| Compound | Symmetry | System | Method | Result | observed |
|---|---|---|---|---|---|
| Ta₃La | Fm-3m, #225 | - | r²SCAN | mass per unit volume 13.71 g/cc; energy relative to competing phases 562 meV atom⁻¹; cohesive energy 6.39 eV/atom; N(EF) 1.40 per eV per atom | - |
| CoNiLa₂O₆ | P2₁/c, #14 | - | r²SCAN+U | energy relative to competing phases 13 meV atom⁻¹; N(EF) 0.10 per eV per atom | - |
| cotunnite-type PbBr₂ | - | - | optB86b-vdW | enthalpy of formation -0.93 eV/atom | formation enthalpy = -278.7 kJ/mol (orthorhombic, 298 K) |
| Al₃GaFe₂ | P4mm, #99 | no spin | r²SCAN | mass per unit volume 5.82 g/cc; cohesive energy 3.99 eV/atom | - |
| PtSbTe | P2₁3, #198 | - | r²SCAN | volume 24.0 Å^3/atom | - |
| V₄SeS₇ | P6₃mc, #186 | - | r²SCAN+rVV10 | volume 18.1 Å^3/atom | - |
| Cr₃O₅ | C2/c, #15 | double counting: following, kelvin: 600 | PBEsol+DMFT at 600 K, paramagnetic | calculated paramagnetic-phase band gap from dynamical mean-field theory 0.0 eV; maximum persistent local moment μ_loc (one Cartesian component, paramagnetic DMFT) 2.7 μB; largest unscreened (instantaneous) local moment along one axis within DMFT 2.92 μB | - |
| CaMgCdP2 | P3m1 | - | HSE06 | calculated energy band gap 2.01 eV | - |
| PdKS₂ | C2/m, #12 | - | r²SCAN | net spin moment 0.00 μB per atom | - |
| SnTc₂Zr | Fm-3m, #225 | - | r²SCAN | largest atomic magnetic moment 0.84 μB; volume magnetization μ0M 0.29 T; abs((N_↑ − N_↓)/(N_↑ + N_↓)) at EF 62 %; energy gain of the FM state over the most stable alternative spin configuration 16 meV per magnetic atom | - |
| SnSr₂ | Fm-3m, #225 | - | PBE | enthalpy of formation -0.59 eV/atom | - |
| Na2WO4 | Fddd | - | PBE | volume 16.0 Å^3/atom | Na2WO4 (Fd-3m): volume = 13.59 Å³/atom (298 K, diffraction) |
| La₃CaC₆ | R3c, #161 | - | r²SCAN | mass per unit volume 5.15 g/cc; cohesive energy 6.20 eV/atom; N(EF) 0.54 per eV per atom | - |
| AlNpUB₆ | Pbam, #55 | - | r²SCAN | largest atomic magnetic moment 2.93 μB; volume magnetization μ0M 0.00 T; abs((N_↑ − N_↓)/(N_↑ + N_↓)) at EF 0.0 % | - |
| WFeHg₂O₆ | P-1, #2 | - | r²SCAN+U | largest atomic magnetic moment 3.89 μB; volume magnetization μ0M 0.00 T; energy gain of the FM state over the most stable alternative spin configuration -14 meV per magnetic atom | - |
| NbRbO₃ | I4/m, #87 | - | r²SCAN | mass per unit volume 4.03 g/cc; energy relative to competing phases 93 meV atom⁻¹; cohesive energy 5.78 eV/atom | - |